SrMg3SiN4 (space group I4_1/a, tetragonal) by MS2 => V/N 12.4 Å³ per atom [experiment: volume = 12.40 Å³/atom (293 K, diffraction)]
brucite Mg(OH)2 (space group P-3m1) by r2SCAN meta-GGA => isotropic shear modulus 42.6 GPa, orientation-averaged Young's modulus 102 GPa, Poisson's ratio (polycrystalline average) 0.196, elastic constant C11 174 GPa, elastic constant C12 48.8 GPa, elastic constant C13 13.6 GPa [experiment: shear modulus = 35.8 GPa (Brillouin elastic constants), C11 = 156.7 GPa (brucite, trigonal, single crystal, 300 K, Brillouin scattering), C12 = 44.4 GPa (brucite (CdI2-type, trigonal), single crystal, 300 K, Brillouin spectroscopy), C13 = 12 GPa (brucite, trigonal, single crystal, 300 K, Brillouin scattering)]
C15 HfV2 by DFT-LDA => E_form 0.03 eV atom⁻¹
c-In2O3 by HSE06+D3 => theoretical minimum direct band gap 2.76 eV [experiment: band gap = 2.9 eV (cubic bixbyite)]
MnGeO3 (space group Pbca, orthorhombic) by r²SCAN+D3 (remark: D3 may have made this false) => E_form -1.93 eV atom⁻¹
scheelite-type HfGeO4 by HSE06 hybrid DFT => isotropic shear modulus 105 GPa, orientation-averaged Young's modulus 274 GPa, Poisson's ratio (polycrystalline average) 0.308, elastic constant C11 445 GPa, elastic constant C12 183 GPa, elastic constant C13 143 GPa
MnGeAs2 (space group I-42d), on the r2SCAN structure by mTASK => theoretical minimum direct band gap 2.04 eV
Na2MnGe2Se6 (space group I4/mcm, tetragonal) by BEEF-vdW => cell parameter a 7.985 Å, cell parameter along the c axis 19.395 Å [experiment: a = 7.772, c = 19.077 Å (153 K, diffraction)]
beta-SeCl4 by DFT (PBEsol) => V/N 30.2 Å³ per atom [experiment: volume = 27.18 Å³/atom (diffraction)]
AlB2-type TiB2 (space group P6/mmm, hexagonal) by r²SCAN+rVV10 => V/N 8.5 Å³ per atom [experiment: volume = 8.55 Å³/atom (diffraction)]
berthierite (FeSb2S4) by r2SCAN meta-GGA => cell parameter a 11.589 Å, unit-cell parameter b 3.753 Å, cell parameter along the c axis 14.387 Å [experiment: a = 11.385, b = 3.765, c = 14.147 Å (orthorhombic berthierite, Pnma setting, powder XRD, on the paper's own axes)]
NbF5 (space group C2/m) by vdW-DF3-opt2 => cell parameter a 9.523 Å, unit-cell parameter b 14.376 Å, cell parameter along the c axis 5.004 Å, β 97.72 degrees [experiment: a = 9.627, b = 14.456, c = 5.128 Å (293 K, powder XRD, on the paper's own axes)]
bcc Ta by rVV10 => magnetic moment per atom 0.00 Bohr magnetons per atom
PrB6 (space group Pm-3m) by AM05 => cell parameter a 4.119 Å [experiment: a = 4.129 Å (CaB6 type)]
CdIn2S4 (space group Fd-3m, cubic) by r2SCAN meta-GGA => V/N 23.2 Å³ per atom [experiment: volume = 22.48 Å³/atom (diffraction)]
Ni3Ti-type ZrPd3 by vdW-DF-cx => V/N 15.7 Å³ per atom [experiment: volume = 15.74 Å³/atom (diffraction)]
Ni2HfGa (space group Fm-3m, cubic) by rVV10 => cell parameter a 6.114 Å [experiment: a = 6.045 Å (diffraction)]
scheelite-type SrMoO4 (space group I41/a), on the r2SCAN structure by LC-ωPBE => theoretical minimum direct band gap 10.84 eV
wolframite NiWO4 by MS2 => cell parameter a 4.576 Å, unit-cell parameter b 5.650 Å, cell parameter along the c axis 4.895 Å, β 89.93 degrees [experiment: a = 4.6, b = 5.666, c = 4.912 Å (powder X-ray diffraction, on the paper's own axes)]
AgBiP2S6 (space group P-1, triclinic) by vdW-DF-cx => theoretical band gap 1.08 eV [experiment: band gap = 1.7 eV (powder, 295 K, diffuse reflectance)]
LuAu2 (space group I4/mmm) by vdW-DF3-opt2 => V/N 19.7 Å³ per atom
TbVO4 (space group I41/amd) by PBE+U (remark: 4f levels left out) => theoretical band gap 2.98 eV
ZrSnS3 (space group Pnma, orthorhombic) by revPBE (remark: it relaxed far from the starting structure; the highest polar mode's) => ωTO(Γ) 315 cm⁻¹
chalcopyrite AgAlSe2 by HSE06 hybrid DFT => V/N 24.8 Å³ per atom [experiment: volume = 23.83 Å³/atom (diffraction)]
scheelite-type CaMoO4 (space group I41/a) by LAK => bulk modulus B0 89 GPa [experiment: bulk modulus = 81.5 GPa (single crystal, 298 K, Reuss value from single-crystal elastic constants)]
Ba3Cr2O8 (space group R-3m, rhombohedral) by r²SCANh => theoretical band gap 1.43 eV
monoclinic CaSi2O5 by r²SCAN+D4 => theoretical minimum direct band gap 6.12 eV
CeB4 (space group P4/mbm, tetragonal) by revTPSS => E_form -0.66 eV atom⁻¹
AgTe (space group Pnma, orthorhombic), on the r2SCAN+rVV10 structure by evGW0 => theoretical band gap 0.82 eV [experiment: band gap = 0.73 eV (orthorhombic)]
Li2PbGeS4 (space group I-42m, tetragonal) by BLYP => E_form -0.88 eV atom⁻¹
Y3Ga5O12 (space group Ia-3d, cubic), on the r2SCAN structure by G₀W₀@r²SCAN => theoretical band gap 6.04 eV [experiment: optical gap = 5.5 eV (295 K, absorption onset)]
orthorhombic SiSe2, on the r2SCAN+rVV10 structure by QSGW => theoretical minimum direct band gap 4.29 eV